Computed values

Within r²SCAN, Sc<sub>3</sub>TiO (Pm-3m, No. 221) (same cell size and shape as Sc<sub>3</sub>SnO) is found to have a mean distance to the nearest neighbour of 2.401 Å and a mean distance from the Ti site to its 12 nearest neighbours of 3.135 Å.

Ge<sub>4</sub>Sn<sub>2</sub>STe<sub>5</sub> (P3m1, No. 156) was studied in HSE06 (remark: doubtful: it includes the strain energy of another functional's geometry), where its energy of formation equals -0.11 eV/atom.

Within HSE06, BaCaScNbO<sub>6</sub> (R3, No. 146) (same cell size and shape as BaSrScNbO<sub>6</sub>) is found to have a calculated smallest direct gap of 4.727 eV and a hole mass (harmonic mean over directions) of 2.994 m_e.

K2SnI6 (P4/mnc) was studied in HSE03, where its calculated band gap equals 1.24 eV.

ZnCdGe<sub>2</sub>P<sub>3</sub>As (P1, No. 1) was studied in r²SCAN, where its onset of strong absorption (10 per μm) equals 1.939 eV, its reflectance at 589 nm equals 40.72 %, its refractive index at 589 nm equals 4.323, its extinction coefficient at 589 nm equals 0.914, its refractive index at 193 nm equals 1.543 and its extinction coefficient at 193 nm equals 2.528.

Cr<sub>3</sub>Pt<sub>12</sub>Al (P4/mmm, No. 123) was studied in PET-OMat-S (machine-learned potential), where its bulk modulus equals 204 GPa.

Within revTPSS, FeCo<sub>2</sub>Al<sub>3</sub> (I4/mmm, No. 139) (remark: doubtful: it includes the strain energy of another functional's geometry) is found to have an energy of formation of -0.53 eV/atom.

Experimentally, Au3Cu (phase not stated) has a formation enthalpy of -16.1 kJ/mol (298 K). Within rMS-RPBEl, Au3Cu (Pm-3m) is found to have an energy of formation of -0.05 eV/atom.

Within r²SCAN, La<sub>3</sub>Cu<sub>2</sub>Ga<sub>2</sub> (C2/m, No. 12) is found to have an energy of formation of -0.44 eV/atom.

Within GW (G0W0 from r2SCAN), Li<sub>8</sub>SnPbO<sub>8</sub> (Amm2, No. 38) is found to have a calculated band gap of 4.14 eV.

ordered Hf<sub>0.5</sub>Zr<sub>0.5</sub>Si (P4/mmm, No. 123) (uniaxially strained by +3% along [100], zero transverse strain) was studied in SevenNet-l3i5 (machine-learned potential), where its lowest optical phonon at the zone centre (negative if imaginary) equals 79.83 cm⁻¹.

Within OFR2, TaRu<sub>2</sub>In (Fm-3m, No. 225) is found to have a mean Fermi velocity of 2.504 10⁵ m/s.

Rb<sub>2</sub>Ag<sub>2</sub>HfS<sub>4</sub> (C222, No. 21) was studied in r²SCAN, where its mean electron mass equals 0.39 m_e.

triclinic BaCaHgP2 (P1) (P1-type order, 50% pairs of dissimilar atoms) was studied in LDA (remark: doubtful: it includes the strain energy of another functional's geometry), where its energy of formation equals -0.95 eV/atom.

cobalt monoxide (F-43m, No. 216) (noncoplanar tetrahedral spin state) was studied in r²SCAN (remark: doubtful), where its energy relative to the parallel start equals -121.9 meV per Co atom.

TiPt<sub>2</sub>Al<sub>4</sub> (R-3m, No. 166) (biaxially strained by +1.5% in the (11-20) plane, cell otherwise fixed) was studied in r²SCAN, where its mean distance to the nearest neighbour equals 2.572 Å, its shortest distance from Ti to its first shell of neighbours equals 2.744 Å and its longest distance from Ti to its first shell of neighbours equals 3.039 Å.

Within MACE-MPA-0 (machine-learned potential), CsHBr2 (I4/mcm) (on the lattice of TlHBr2) is found to have an elastic constant C44 of 7.19 GPa, a Poisson's ratio (Hill average) of 0.352, a longitudinal speed of sound in a polycrystal of 2.860 km/s, a transverse speed of sound in a polycrystal of 1.366 km/s and an elastic Debye temperature of 146.4 K.

Within MACE-MPA-0 (machine-learned potential), NbMnSb (P4/nmm) is found to have an energy of formation of -0.14 eV/atom.

C<sub>8</sub>H<sub>10</sub>N<sub>2</sub> (P2<sub>1</sub>/c, No. 14) (under 6 GPa pressure) was studied in r²SCAN, where its calculated smallest direct gap equals 5.816 eV.

In the lab, unstrained MgTe (F-43m) shows a band gap of 3.6 eV. B3 magnesium telluride ((110)-plane biaxial strain: +1%) was studied in HSE06@PBE, where its calculated band gap equals 3.11 eV.

Within TPSSh, C16H24Br4CuN2 (C2) (on the lattice of C16H24Cl4CuN2) is found to have a net moment of 0.02 μB/atom.

Within LDA, WSi (P213) is found to have a density of states within about 0.2 eV of the Fermi level of 0.581 states/eV per atom.

Within LDA, MgCu2SiSSe3 (Cm) (-1.6% biaxial strain in the (001) plane) is found to have a calculated smallest direct gap of 0.897 eV.

CsPbSiO<sub>3</sub>F (P-6m2, No. 187) was studied in HSE06, where its volume equals 20.5 Å³/atom.